Simulation summary

ZnO (space group P42/mnm), under +3% of biaxial strain in the (001) plane by HSE06+D4 -> theoretical widest DOS gap near the Fermi level E_F 2.363 eV, theoretical ε(lowest unoccupied) − ε(highest occupied) 2.363 eV [lab value: unstrained ZnO (phase not stated): band gap = 3.37 eV (bulk literature value)]
AlGa6InN8 (space group P-42m), C substitutional on N (C_N) (next to 3 Ga and 1 In), C doping level: 12.5% by DFT-PBE -> theoretical widest DOS gap near the Fermi level E_F 1.330 eV, theoretical ε(lowest unoccupied) − ε(highest occupied) 0.000 eV
RbNaH2O2 (space group Pm), Ag substituting for Na, 1 in 6 by HSE06@PBE -> theoretical widest DOS gap near the Fermi level E_F 4.300 eV, theoretical ε(lowest unoccupied) − ε(highest occupied) 4.300 eV
GeSi3O8 (space group C2) by DFT (LDA) -> theoretical widest DOS gap near the Fermi level E_F 4.469 eV, theoretical ε(lowest unoccupied) − ε(highest occupied) 4.469 eV
WMoO6 (space group P4/nmm), N substituting for O (next to 1 Mo), 1 in 24 by HSE03 -> theoretical widest DOS gap near the Fermi level E_F 0.918 eV, theoretical ε(lowest unoccupied) − ε(highest occupied) 0.000 eV, total spin magnetic moment of the cell 1 μB, maximum atom-resolved spin moment 0.372 μB
wurtzite cadmium sulphide, In substitutional on Cd (In_Cd), 1 out of 18 by DFT-PBEsol -> theoretical widest DOS gap near the Fermi level E_F 0.944 eV, theoretical ε(lowest unoccupied) − ε(highest occupied) 0.000 eV [lab value: undoped CdS (wurtzite, P63mc): band gap = 2.5 eV]
Zn5S4Se (space group R3m), Ga substituting for Zn (site 4 of 5), 1 in 20 by DFT-PBEsol (remark: doubtful: the moment doesn't fit the electron count, so bands are partly filled on this k-mesh) -> theoretical widest DOS gap near the Fermi level E_F 1.481 eV, theoretical ε(lowest unoccupied) − ε(highest occupied) 0.000 eV
zirconium dioxide (ZrO2) (space group Pca21), neutral H at an interstitial site (H_i), periodic cell with 24 atoms by DFT-PBEsol -> theoretical widest DOS gap near the Fermi level E_F 3.816 eV, theoretical ε(lowest unoccupied) − ε(highest occupied) 0.000 eV [lab value: undoped ZrO2 (P21/c): band gap = 5.5 eV]
CdO3Zn2 (space group P63mc), S substitutional on O (S_O) (next to 4 Zn), 1 out of 18 by HSE06@PBE -> theoretical widest DOS gap near the Fermi level E_F 1.587 eV, theoretical ε(lowest unoccupied) − ε(highest occupied) 1.587 eV
ordered Hf0.5Zr0.5S2 (space group P-3m1), Al substitutional on Zr (Al_Zr), 1 out of 4 by r2SCAN+rVV10 (remark: doubtful) -> theoretical widest DOS gap near the Fermi level E_F 0.903 eV
CdIn4O8Zn (space group I-4m2), H substitutional on O (H_O) (next to 3 In and 1 Zn), 1 out of 16 by revPBE -> theoretical widest DOS gap near the Fermi level E_F 1.832 eV, theoretical ε(lowest unoccupied) − ε(highest occupied) 0.000 eV
tin(IV) nitride (Sn3N4) (space group P31c) by DFT-r2SCAN -> theoretical widest DOS gap near the Fermi level E_F 0.499 eV, theoretical ε(lowest unoccupied) − ε(highest occupied) 0.499 eV [lab value: Sn3N4 (γ, spinel, Fd-3m): band gap = 1.55 eV]